Relaxed structures from a DFT study of interstitial Pt in Ga2O3 (C2/m)

They can include metastable forms and reference structures, such as a clean host or a free molecule. Learned potentials proposed many of the starting structures, and made any amorphous part.

A periodic cell (Ga32O48Pt, charge +5, net moment 1 μB), relaxed in DD-RSH-CAM with forces of up to 0.39 eV/Å left:
81
Lattice="7.5168 1.5199 -5.6385 -6.1282 7.5993 -0.0024 4.7396 7.5993 5.6432" pbc="T T T"
O 3.432 6.08 -5.258
Ga 5.36 3.057 -4.654
Ga 5.317 6.056 -4.557
O 7.262 3.058 -4.31
O 1.111 7.575 -4.267
Ga 2.066 6.054 -3.988
Ga 8.132 4.622 -3.94
Ga 1.999 9.109 -3.894
O 5.06 1.515 -3.528
O 5.07 4.506 -3.4
O 4.997 7.567 -3.411
Ga 3.977 1.505 -2.166
O 2.643 2.873 -2.162
O 2.55 6.022 -2.218
O 8.589 7.656 -2.217
O 2.588 9.119 -2.172
O 2.534 12.193 -2.209
Ga 5.527 7.539 -1.677
Ga 5.533 10.651 -1.726
Ga 5.449 4.492 -1.619
Ga -0.665 6.146 -1.627
O 0.322 4.586 -1.404
O 6.421 12.185 -1.352
O 6.434 6.008 -1.319
O 0.371 7.685 -1.253
O 6.397 9.103 -1.308
O 0.364 10.534 -1.226
Ga 8.342 6.105 -1.06
Ga 2.323 7.539 -1.138
Ga 2.346 10.697 -1.109
Ga 2.208 4.585 -1
Ga 8.3 9.103 -0.963
Ga 1.8 1.521 -0.755
O -2.058 6.132 -0.374
O 4.15 7.596 -0.357
O 10.21 9.102 -0.381
O 4.161 10.616 -0.37
O 4.099 13.68 -0.361
O 4.07 4.524 -0.348
O -1.91 9.12 -0.333
Pt 0.014 9.122 0.009
O 1.993 3.045 0.379
O 2.072 6.117 0.37
O -4.146 7.626 0.388
O 8.191 7.56 0.368
O 1.929 9.118 0.352
O 8.189 10.658 0.408
O 2.072 12.109 0.392
Ga 4.34 9.121 0.777
Ga 3.934 6.057 1.023
Ga 3.915 12.213 1.042
Ga 3.974 15.171 0.999
Ga -2.33 7.544 1.128
O -0.349 7.708 1.245
Ga -2.307 10.703 1.157
O -0.292 4.634 1.341
O -0.356 10.554 1.273
O 5.82 6.054 1.425
O 5.801 12.116 1.442
O 5.995 9.086 1.454
Ga 0.693 6.149 1.641
Ga 0.679 12.093 1.646
Ga 6.884 7.502 1.658
Ga 6.868 10.672 1.672
O 3.593 4.619 2.241
O 3.499 7.767 2.184
O -2.573 9.122 2.19
Ga 2.165 9.135 2.187
O 3.495 10.496 2.199
O 3.629 13.705 2.24
O 1.125 12.134 3.422
O 1.258 15.343 3.463
O 1.084 9.125 3.55
Ga 4.013 7.568 3.993
Ga 3.997 10.738 4.005
Ga -2.051 12.187 4.008
O 4.886 9.154 4.21
O -1.047 13.724 4.221
Ga 0.84 13.627 4.619
Ga 0.78 10.669 4.664
O 2.691 10.681 5.297

A periodic cell (Ga32O48Pt, charge +4), relaxed in DD-RSH-CAM with forces of up to 0.23 eV/Å left:
81
Lattice="7.5168 1.5199 -5.6385 -6.1282 7.5993 -0.0024 4.7396 7.5993 5.6432" pbc="T T T"
O 3.423 6.069 -5.256
Ga 5.363 3.063 -4.647
Ga 5.318 6.053 -4.556
O 7.273 3.054 -4.318
O 1.12 7.578 -4.277
Ga 2.061 6.049 -3.984
Ga 8.147 4.617 -3.94
Ga 2.017 9.108 -3.896
O 5.053 1.514 -3.544
O 5.069 4.51 -3.399
O 4.98 7.559 -3.41
O 2.657 2.865 -2.165
O 2.548 6.019 -2.219
O 8.591 7.651 -2.218
O 2.602 9.114 -2.177
O 2.552 12.202 -2.21
Ga 4.013 1.508 -2.148
Ga 5.512 7.544 -1.677
Ga 5.514 10.652 -1.724
Ga 5.477 4.483 -1.61
Ga -0.649 6.139 -1.611
O 0.329 4.565 -1.407
O 6.434 6.025 -1.319
O 0.376 7.642 -1.26
O 6.387 9.107 -1.3
O 0.384 10.584 -1.268
O 6.411 12.182 -1.342
Ga 8.342 6.108 -1.061
Ga 2.289 7.541 -1.137
Ga 2.299 10.698 -1.116
Ga 2.216 4.585 -0.991
Ga 8.297 9.098 -0.969
Ga 1.828 1.516 -0.753
O 4.068 4.537 -0.358
O -2.066 6.096 -0.38
O 4.139 7.597 -0.358
O 10.212 9.104 -0.384
O 4.144 10.625 -0.368
O 4.108 13.692 -0.363
O -1.924 9.118 -0.322
Pt 0.012 9.12 0.007
O 1.944 9.123 0.343
O 2.003 3.043 0.379
O 2.075 6.102 0.379
O -4.13 7.616 0.386
O 8.192 7.568 0.372
O 8.187 10.656 0.412
O 2.081 12.147 0.399
Ga 4.312 9.125 0.775
Ga 3.927 6.054 1.012
Ga 3.908 12.216 1.04
Ga 3.979 15.168 1.003
Ga -2.283 7.542 1.134
Ga -2.274 10.699 1.155
O -0.291 4.617 1.341
O -0.368 7.658 1.286
O -0.36 10.597 1.279
O 5.813 6.075 1.428
O 5.798 12.109 1.444
O 5.975 9.091 1.454
Ga 0.667 6.159 1.631
Ga 0.665 12.1 1.63
Ga 6.883 7.517 1.66
Ga 6.87 10.666 1.677
O 3.596 4.621 2.24
O 3.484 7.775 2.187
O -2.585 9.126 2.195
Ga 2.128 9.133 2.171
O 3.48 10.49 2.204
O 3.646 13.702 2.245
O 1.107 12.139 3.417
O 1.273 15.35 3.458
O 1.089 9.127 3.568
Ga 4.011 7.574 3.988
Ga 3.997 10.723 4.004
Ga -2.047 12.191 4.003
O 4.905 9.149 4.21
O -1.045 13.731 4.218
Ga 0.846 13.625 4.622
Ga 0.774 10.672 4.661
O 2.689 10.673 5.294
